Within PBE, cubic Ba$_2$SbPO$_6$ in Fm-3m is found to have a V/N of 13.6 Å3/atom.
Measurements on unstrained Hg3Bi2S2Cl8 (C2/m) find a volume of 26.40 Å³/atom (293 K, diffraction). Hg3Bi2S2Cl8 in C2/m (-3% biaxial strain in the (001) plane) was studied in MACE-MPA-0+D3(BJ) (machine-learned potential), where its V/N equals 26.0 Å3/atom.
La2Mn3AuSi4 in P-4m2 was studied in LDA, where its V/N equals 16.7 Å3/atom.
monoclinic ordered Sc$_{0.75}$Al$_{0.25}$N in Pm ((010) plane strained biaxially by -1%) was studied in SevenNet-l3i5 (machine-learned potential), where its V/N equals 12.7 Å3/atom.